According to r²SCAN+rVV10, Hf<sub>2</sub>CoCuGe<sub>2</sub> in P3m1, trigonal has a formation energy of -0.60 eV per atom.
At the PBEsol level, Al<sub>5</sub>As<sub>3</sub>Se<sub>3</sub> in Pmm2, orthorhombic (remark: doubtful) shows a mean electronic relative permittivity of 7.733, a mean lattice thermal conductivity at 300 K of 10.39 W/(m K), a mean lattice thermal conductivity at 300 K with a single isotope of each element of 10.77 W/(m K) and a long-wavelength refractive index (mean over directions) of 2.781.
At the PET-MAD-S 1.6 (machine-learned potential) level, K<sub>2</sub>InLiTeSe in I2<sub>1</sub>2<sub>1</sub>2<sub>1</sub>, orthorhombic (cell parameters taken from K<sub>2</sub>NaLiTeSe) (remark: without LO-TO splitting) shows a highest zone-center phonon of 308 cm⁻¹.
According to PBEsol, PbCdSn<sub>2</sub>Se<sub>4</sub> in P2/m, monoclinic (ε = +1.5% along [100], all other strain components zero) (remark: without LO-TO splitting) has a highest zone-center phonon of 150 cm⁻¹.
At the HSE06 level, Hf<sub>4</sub>FeNi in P4/mmm, tetragonal shows a density of states within about 0.2 eV of the Fermi level of 0.747 states/eV per atom.
According to SevenNet-0 (machine-learned potential), LiCuGa<sub>2</sub>Se<sub>3</sub>S in P1, triclinic has a shear modulus (Hill average) of 18.63 GPa, a Young's modulus (Hill average) of 49.21 GPa, a highest zone-centre vibration of the computed cell of 335.8 cm⁻¹, an energy of mixing from LiCuGa2Se4 and LiCuGa2S4 in the I-4 structure of 3.124 meV/atom, a Poisson's ratio (Hill average) of 0.321 and a longitudinal speed of sound in a polycrystal of 3.977 km/s.
According to GFN1-xTB (tight binding), NbSi3C4 in P3m1 has a volume of 11.9 Å³ per atom.
At the rSCAN level, Ti<sub>2</sub>AlN in R3m, rhombohedral shows a formation energy of -1.30 eV per atom.
At the PET-OMAD-S (machine-learned potential) level, In<sub>3</sub>Al<sub>4</sub>As<sub>7</sub> in R3m, rhombohedral (remark: without LO-TO splitting) shows a highest zone-center phonon of 362 cm⁻¹.
According to LDA, roquesite (CuInS<sub>2</sub>) has a volume of 20.1 Å³ per atom. In experiments on it, the volume is 21.04 Å³/atom (diffraction).
At the PBEsol level, In<sub>2</sub>SnBi<sub>2</sub> in C2/m, monoclinic (+0.5% biaxial strain parallel to (100)) shows a volume of 28.5 Å³ per atom.
According to HSE06, KPbIrH<sub>6</sub> in F-43m, cubic has a computed smallest direct gap of 3.131 eV.